Computed values

Formula, Space group, System, expt., Functional, Theoretical energy gap [eV]
Sn₂Ge₂RuP₄, P1, -, -, DFT-HSE06, 1.41
Mg4S2SeTe, P4mm, -, -, HSEsol, 1.78
Y₂Ag₂Te₃S, Cm, -, -, DFT-HSE06, 1.20
InSnBi, -, "(100)-oriented film, ca. 9 Å thick, outermost indium exchanged for gold", -, GAM, 0.00
(010)-oriented Y₂CuAl₃ surface, Cm, slab thickness = 6.6 Å, -, r2SCAN+SOC, 0.00
Rh₄Pt, I4/m, -, -, DFT-HSE06, 0.00
(112̄0)-oriented Ti₂V₂CN₃ surface, R3̄m, slab thickness = 4.4 Å, -, DFT-HSE06, 0.00
(100)-oriented CaIrFeGe₂ surface, I4̄m2, slab thickness = 8.1 Å, -, DFT-HSE06, 0.00
MgNbCo₂, -, "(110)-oriented film, ca. 9 Å thick, outermost cobalt exchanged for rhodium", -, DFT-HSE06, 0.00
(001)-oriented TiV₂Si₆ surface, C222, slab thickness = 6.4 Å, -, DFT (LDA), 0.00
RhPdBi4, P4/mmm, "(101) surface, 11.6 Å film", -, DFT (LDA), 0.00
SrZnO₂, R3̄m, -, "SrZnO2 (Pnma): band gap = 3.95 eV (nanostructure, optical absorption edge)", DFT-HSE06, 3.80